DFT results

When the (100) surface plane of MgAs₂O₆ in P4₂/mnm, No. 136 (thickness t = 8.9 Å) is calculated with HSE06@PBE, the electron affinity is 6.15 eV.
When a sheet of W2MoS5Te in Cm (2 layers) is calculated with PBE+D3(BJ) (remark: doubtful), the electron affinity is 4.60 eV.
When the (112̄0) surface plane of Zn₅S₂Se₂Te in R3m, No. 160 (thickness t = 4.0 Å) is calculated with PBE, the electron affinity is 2.42 eV.
When a nanosheet of WMoS₂Se₂ in Pm, No. 6 (layer number N = 1) is calculated with r2SCAN+rVV10 (remark: doubtful), the electron affinity is 4.39 eV.
When a sheet of InGaSeTe in R3m (1 layer) is calculated with PBE+D3 (remark: doubtful), the electron affinity is 4.40 eV.
We ran RPBE on the (10-10) surface of 2H-SiC in P63mc (5.3 Å film, hydrogen-capped) and found that its electron affinity is 1.55 eV.
When the (112̄0) surface plane of Ga₂AlPAs₂ in P3m1, No. 156 (thickness t = 6.0 Å) is calculated with SCAN, the electron affinity is 4.90 eV.
We ran LDA on the (110) surface plane of zinc blende ZnS in F4̄3m, No. 216 (thickness t = 7.6 Å) and found that its electron affinity is 3.95 eV. In experiments on it, the electron affinity is 3.8 eV ((110) face, photoemission ionisation energy minus band gap).
When the (110) surface of α-CsCl in Pm-3m (11.2 Å film) is calculated with r2SCAN, the electron affinity is 0.53 eV.
When the (112̄0) surface plane of Cd₅S₃SeTe in R3m, No. 160 (thickness t = 4.2 Å) is calculated with PBE, the electron affinity is 3.29 eV.
When the (010) surface plane of AlBN₂ in Pmc2₁, No. 26 (thickness t = 5.0 Å) is calculated with vdW-DF, the electron affinity is 4.03 eV.
When the (001) surface plane of gamma-lithium aluminate (thickness t = 11.0 Å) is calculated with revTPSS, the electron affinity is 2.28 eV.
When the (101̄0) surface plane of wurtzite tin carbide (15.4 Å thick hydrogen-passivated film) is calculated with PBEsol, the electron affinity is 2.92 eV.
We ran PW91 on a nanosheet of WSe₂ (tungsten diselenide) and found that its electron affinity is 3.46 eV.
We ran PBEsol on the (010) surface plane of In₄AlP₃Sb₂ in R3m, No. 160 (thickness t = 4.3 Å) and found that its electron affinity is 3.66 eV.
When the (112̄0) surface plane of Ge₃SSeTe in P3m1, No. 156 (thickness t = 4.0 Å) is calculated with HSE06, the electron affinity is 3.66 eV.
We ran r2SCAN on the (100) surface plane of Na₄MgTe₂Cl₂ in I4/mmm, No. 139 (thickness t = 5.9 Å) and found that its electron affinity is 2.22 eV.
We ran PBE+D3(BJ) on a nanosheet of BiSb₃Te₆ in Cm, No. 8 (layer number N = 1) and found that its electron affinity is 4.21 eV.
When the (112̄0) surface plane of indium gallium nitride (InGaN₂) in R3m, No. 160 (thickness t = 5.1 Å) is calculated with PBE, the electron affinity is 4.55 eV.
When the (010) surface plane of gallium aluminum phosphide (GaAl₂P₃) in Imm2, No. 44 (thickness t = 11.6 Å) is calculated with HSE06@PBE, the electron affinity is 4.06 eV.
We ran PBE on a thin film exposing the (001) face of SnO₂ (tin dioxide) (~8 Å thick) and found that its electron affinity is 5.95 eV.
When a thin film exposing the (100) face of HfO₂ (hafnium oxide) (~9 Å thick) is calculated with HSE06, the electron affinity is 1.42 eV.
When the (110) surface plane of alpha-tin in Fd3̄m, No. 227 (4.7 Å thick hydrogen-passivated film) is calculated with rVV10, the electron affinity is 3.90 eV.
When a sheet of 2H-WTe2 in P63/mmc (2 layers) is calculated with PBE+rVV10L, the electron affinity is 3.67 eV.
We ran HSE06@PBE on a nanosheet of BN (boron nitride) in P6̄m2, No. 187 (number of layers: 2) (remark: doubtful) and found that its electron affinity is 0.96 eV. When BN (cubic, F-43m) is measured, the electron affinity is -0.3 eV.
We ran HSE06 on a sheet of Bi2Te3 in R-3m (3 layers) and found that its electron affinity is 4.39 eV. As measured, Bi2Te3 (R-3m) has an electron affinity of 5.2 eV.
We ran r2SCAN on the (0001) surface of beta-Si3N4 in P63/m (4.4 Å film) and found that its electron affinity is 4.44 eV. When Si3N4 (amorphous) is measured, the electron affinity is 2.1 eV.
When the (0001) surface plane of ilmenite-type zinc metastannate (thickness t = 4.8 Å) is calculated with PBE, the electron affinity is 4.33 eV.
We ran PBE+D3(BJ) on a sheet of Sb6STe8 in C2/m (2 layers) and found that its electron affinity is 4.32 eV.
We ran LDA on the (110) surface of AlN in Fm-3m (21.5 Å film) and found that its electron affinity is 3.52 eV. When AlN (phase not stated) is measured, the electron affinity is 1.9 eV (clean surface, approximate).
We ran optB88-vdW on the (112̄0) surface plane of LiGaSe₂ (lithium gallium selenide) in R3m, No. 160 (thickness t = 6.1 Å) and found that its electron affinity is 4.43 eV.
When the (110) surface plane of SiO₂ (silica) in I4̄, No. 82 (thickness t = 6.2 Å) is calculated with LDA, the electron affinity is 4.70 eV. In experiments on SiO2 (amorphous), the electron affinity is 0.9 eV (298 K).